First-principles data

Task: estimate the DFT-r2SCAN result for Ti4Zn5Ga2 in P2/m.
Answer: volume 15.4 Å³ per atom

Task: estimate the r2SCAN+U result for hexagonal Rb<sub>3</sub>CoO<sub>3</sub> in P6<sub>3</sub>/m, no. 176.
Answer: volume 23.0 Å³ per atom

Task: estimate the r2SCAN+U result for rutile vanadium(IV) oxide in P4<sub>2</sub>/mnm, no. 136.
Answer: volume 9.9 Å³ per atom
Measurements on VO2 (P42/mnm) find a volume of 9.77 Å³/atom (diffraction).

Q: What does r2SCAN+U give for Mg30MnVO32 in P4/mmm?
A: The volume is 9.4 Å³ per atom.

Q: What does DFT-r2SCAN give for orthorhombic BaMg<sub>2</sub>Ni in Cmcm, no. 63?
A: The volume is 26.1 Å³ per atom.

Q: What does DFT-r2SCAN give for monoclinic La<sub>6</sub>Zn<sub>3</sub>Al in P2<sub>1</sub>/m, no. 11?
A: The volume is 28.4 Å³ per atom.

Task: estimate the DFT-r2SCAN result for hexagonal Zr<sub>5</sub>Pb<sub>3</sub>P in P6<sub>3</sub>/mcm, no. 193.
Answer: volume 21.9 Å³ per atom

Task: estimate the DFT-r2SCAN result for RhAg2Au8 in C2/m.
Answer: volume 17.1 Å³ per atom

Q: What does r2SCAN+rVV10 give for triclinic C<sub>12</sub>H<sub>10</sub>Br<sub>3</sub>N<sub>2</sub>Sb in P-1, no. 2?
A: The volume is 12.8 Å³ per atom.

Task: estimate the r2SCAN+rVV10 result for triclinic C<sub>11</sub>H<sub>9</sub>F<sub>2</sub>N<sub>3</sub>O in P-1, no. 2.
Answer: volume 9.6 Å³ per atom

Q: What does DFT-r2SCAN give for tetragonal MgPt in P4/mmm, no. 123?
A: The volume is 15.4 Å³ per atom.

Q: What does DFT-r2SCAN give for monoclinic Cu<sub>2</sub>Au<sub>6</sub>In in C2/m, no. 12?
A: The volume is 16.7 Å³ per atom.

Task: estimate the r2SCAN+rVV10 result for triclinic SrSb<sub>6</sub>S<sub>8</sub>I<sub>4</sub> in P-1, no. 2.
Answer: volume 30.4 Å³ per atom

Task: estimate the r2SCAN+rVV10 result for BaSiTe3 in P-1.
Answer: volume 35.6 Å³ per atom

Q: What does DFT-r2SCAN give for BaIn3Sn in Imm2?
A: The volume is 31.1 Å³ per atom.

Task: estimate the r2SCAN+U result for monoclinic K<sub>5</sub>PuO<sub>5</sub> in C2/c, no. 15.
Answer: volume 19.8 Å³ per atom

Q: What does DFT-r2SCAN give for monoclinic Na<sub>2</sub>CaCdF<sub>6</sub> in P2<sub>1</sub>/c, no. 14?
A: The volume is 14.1 Å³ per atom.

Task: estimate the DFT-r2SCAN result for monoclinic Sr<sub>2</sub>AgGe in P2<sub>1</sub>/m, no. 11.
Answer: volume 30.5 Å³ per atom

Q: What does DFT-r2SCAN give for tetragonal BaMgCuSn<sub>2</sub> in I-4m2, no. 119?
A: The volume is 26.5 Å³ per atom.

Task: estimate the r2SCAN+rVV10 result for Cu2TeI4 in I4/m.
Answer: volume 31.9 Å³ per atom

Q: What does DFT-r2SCAN give for tetragonal magnesium gallium sulfide in I-4, no. 82?
A: The volume is 22.2 Å³ per atom.
Experimentally, MgGa2S4 (C2/c) has a volume of 20.81 Å³/atom (diffraction).

Q: What does DFT-r2SCAN give for Sc3Ir6Si5 in Pmmn?
A: The volume is 15.1 Å³ per atom.

Q: What does DFT-r2SCAN give for rhombohedral IrPd<sub>3</sub>Al<sub>4</sub> in R3, no. 146?
A: The volume is 14.3 Å³ per atom.

Task: estimate the r2SCAN+rVV10 result for monoclinic SrNiSb in C2/m, no. 12.
Answer: volume 25.1 Å³ per atom

Q: What does DFT-r2SCAN give for monoclinic Sr<sub>8</sub>PdPtAu<sub>2</sub> in P2/m, no. 10?
A: The volume is 40.0 Å³ per atom.

Q: What does r2SCAN+rVV10 give for monoclinic C<sub>13</sub>H<sub>14</sub>MnNO<sub>3</sub> in C2, no. 5?
A: The volume is 9.1 Å³ per atom.

Task: estimate the DFT-r2SCAN result for monoclinic CoNi<sub>2</sub>Ir in P2/m, no. 10.
Answer: volume 11.7 Å³ per atom

Q: What does DFT-r2SCAN give for BaSr3Au2 in C2/m?
A: The volume is 39.8 Å³ per atom.

Task: estimate the DFT-r2SCAN result for monoclinic LiCa<sub>2</sub>ReN<sub>4</sub> in P2<sub>1</sub>/m, no. 11.
Answer: volume 13.3 Å³ per atom

Task: estimate the DFT-r2SCAN result for tetragonal Hf<sub>5</sub>Cu<sub>3</sub> in P4/mmm, no. 123.
Answer: volume 18.1 Å³ per atom

Task: estimate the DFT-r2SCAN result for hexagonal La<sub>2</sub>Mg<sub>17</sub> in P6<sub>3</sub>/mmc, no. 194.
Answer: volume 24.7 Å³ per atom
Experiment gives La2Mg17 (P63/mmc) a volume of 25.05 Å³/atom (diffraction).

Q: What does DFT-r2SCAN give for monoclinic Ba<sub>2</sub>Ir<sub>3</sub>SbO<sub>12</sub> in C2, no. 5?
A: The volume is 14.2 Å³ per atom.